First-principles data

Compound  Space group  expt.  Method  Atomic volume [Å3/atom]
C10H12O4N2  No. 2  volume = 9.23 Å³/atom (294 K, diffraction)  r²SCAN+rVV10  8.5
LaRhIr2B2  No. 65  -  r²SCAN  13.8
Ni2Pd4Cu3  C2/m  -  r²SCAN  13.0
PdBiAs  No. 198  -  r²SCAN  21.9
Tl5SbSe4Cl2  No. 38  -  r²SCAN+rVV10  32.0
La3Ir2Ge4  No. 12  -  r²SCAN  22.4
SrCaAuBi  No. 216  -  r²SCAN+rVV10  28.8
Sn3BrCl5  No. 12  -  r²SCAN+rVV10  31.6
Y4SbTe3  Pm-3m  -  r²SCAN+rVV10  29.0
Tl5BrF4  No. 12  -  r²SCAN+rVV10  23.2
CaPtGa2  Cmcm  -  r²SCAN  19.0
Ta3W2Mo4  No. 164  -  r²SCAN  16.3
Tl4Ce3InSe8  No. 166  -  r²SCAN+rVV10  30.0
Y3AuGa3  C2/m  -  r²SCAN  22.5
ScPd2In7  No. 139  -  r²SCAN  22.1
Li2YNpS4  No. 10  -  r²SCAN  21.1
IrI4  No. 12  -  r²SCAN+rVV10  43.8
TiO2  No. 152  TiO2 (P42/mnm): volume = 10.40 Å³/atom (diffraction)  r²SCAN  18.0
K2SrMgBr6  No. 14  -  r²SCAN+rVV10  31.8
La2Pt3Ge4Si  P-4m2  -  r²SCAN  19.5
Cs3Na2CuF9  P-3m1  -  r²SCAN  16.7
Ba5Ga2Al3Ge  P-6m2  -  r²SCAN  30.5
SrPd2SiP  I4mm  -  r²SCAN  18.0
Fe2Ni3Ir5  C2/m  -  r²SCAN  12.8